Computed values

Crystal, Space group, Case, experiment, Theory, Remark, Result
orthorhombic In3Al3P3Sb2As, No. 39, -, -, r2SCAN, doubtful: the gap is so narrow that the bands may be inverted, harmonic average of the effective mass of holes over crystal directions 0.297 m_0
rhombohedral NbCoAl10, No. 148, -, -, PET-OMat-S (machine-learned potential), -, bulk elastic modulus 101 GPa
Si5Ge3, P-43m, -, -, r2SCAN, -, cell volume per atom 21 Å³/atom
rhombohedral ordered In0.4Ga0.6Sb, No. 160, +1% isotropic strain within the (0001) plane, -, SevenNet-l3i5 (machine-learned potential), -, strain energy E_s 1.286 meV atom⁻¹; direction-averaged in-plane stress σ_ip (positive for tension) 0.634 GPa
tetragonal SnScSbS4, No. 119, -, -, PBEsol, -, density 4.297 g cm⁻³; avg. NN distance r_NN 2.608 Å; lattice constant a 5.432 Å; lattice parameter c 10.83 Å; average Sc-site bond length (6 nearest neighbors) 2.646 Å
zinc-blende Sn0.5Ge0.5, -, -, -, LDA, -, density of states N(E) averaged over approximately E_F ± 0.2 eV 0.055 states/eV per atom
MgZnSn2O6, R3, -0.75% biaxial strain in the (0001) plane, -, PBE0@PBE, -, computed band gap 4.6 eV
hexagonal TaNb5N6, No. 187, -, -, r2SCAN, -, lattice constant a 2.951 Å; lattice parameter c 17.28 Å; density 9.301 g cm⁻³; avg. NN distance r_NN 2.228 Å
tetragonal ordered Zn2Ge0.5Si0.5O4, No. 82, -, -, HSE03, -, computed lowest direct bandgap 4.131 eV
cubic Rb2SiF6 (rubidium hexafluorosilicate), No. 225, cell parameters taken from K2SiF6, -, MS2, -, CBM effective mass 0.52 m_0
tetragonal Cs2PbSnCl6, No. 83, -1% uniaxial strain parallel to [110], -, PBE, -, CBM effective mass 0.27 m_0
monoclinic IrCoSi2, No. 4, cell parameters taken from IrCoGe2, -, LDA, -, computed band gap 0.0 eV
monoclinic ordered Ge0.25Si0.75O2, No. 12, cell parameters taken from SnSi3O8, -, HSE06@PBE, -, computed lowest direct bandgap 4.335 eV
orthorhombic ZrO2 (zirconia), No. 29, -1.2% uniaxial strain parallel to [100], unstrained ZrO2 (Pca21): volume 11.28 Å³/atom (diffraction), r2SCAN, -, cell volume per atom 11 Å³/atom
Y2HfGeO7, Cm, -, -, PBEsol, -, Debye temperature (elastic) 363.6 K
monoclinic MgZn5S6, No. 8, +2% uniaxial strain parallel to [001], -, HSE06@PBE, -, computed band gap 3.2 eV